Calculated properties

AlScN2, (110)-cut slab, film thickness ~8 Å, {100}-oriented with respect to the parent cubic axes, Lu in place of the outermost Sc
functional: HSEsol
calculated band gap: 1.58 eV

Sb2S3 (Pnma), sheet, 1 layer
functional: PBE0@PBE
calculated smallest direct gap: 2.556 eV
experiment: bulk Sb2S3 (Pnma): smallest direct gap = 1.72 eV (single crystal, direct, optical absorption)

WGeSi (#107), (1 1 0) slab, t_film = 11.5 Å
functional: rSCAN
density of states within about 0.2 eV of the Fermi level: 0.554 states/eV per atom

M'-YTaO4 (P2/c)
functional: GGA-PBE
remark: doubtful: it includes the strain energy of another functional's geometry
formation energy: -3.25 eV per atom
experiment: formation enthalpy = -2067 kJ/mol (M' monoclinic, powder, 298 K, oxide melt solution calorimetry with literature oxide enthalpies)

BaCl2, (10-10)-cut slab, ca. 14 Å thick, outermost chlorine exchanged for iodine
functional: PBEsol+SOC
calculated band gap: 3.27 eV

MnPSe3 (C2/m)
functional: rev-vdW-DF2
lattice constant a: 6.298 Å
lattice constant b: 10.91 Å
lattice constant c: 6.947 Å
density: 4.700 g/cm³
mean distance to the nearest neighbour: 2.323 Å
β of the conventional cell: 107.2 °

rock-salt CrN (#225)
functional: PBE+D2
remark: not the ground state
magnetic moment: 1.18 μB per atom

B2 AgMg, (1 1 0) slab, t_film = 11.6 Å
functional: GGA-PBE
remark: doubtful: it includes the strain energy of another functional's geometry
surface energy: 0.84 J/m²

Ir3CoSi4 (#6)
functional: GGA-PBEsol
volume: 13.3 Å³ per atom

GeBiInTe4 (#160), two-dimensional crystal, 1L
functional: optB88-vdW
remark: doubtful
ionization energy: 5.47 eV

α-MgCl2 (R-3m), Se substituting for Cl, under +2% of biaxial strain in the (0001) plane, 6.25% Se
functional: HSE06@PBE
calculated widest gap near the Fermi level: 3.725 eV
calculated gap between filled and empty levels: 1.324 eV
net spin moment of the cell: 1 μB
largest spin moment on one atom: 0.338 μB
experiment: undoped MgCl2 (R-3m): band gap = 9.2 eV

Sn2SSe (#166), (11-20) slab, t_film = 8.3 Å
functional: r²SCAN
electron affinity: 3.74 eV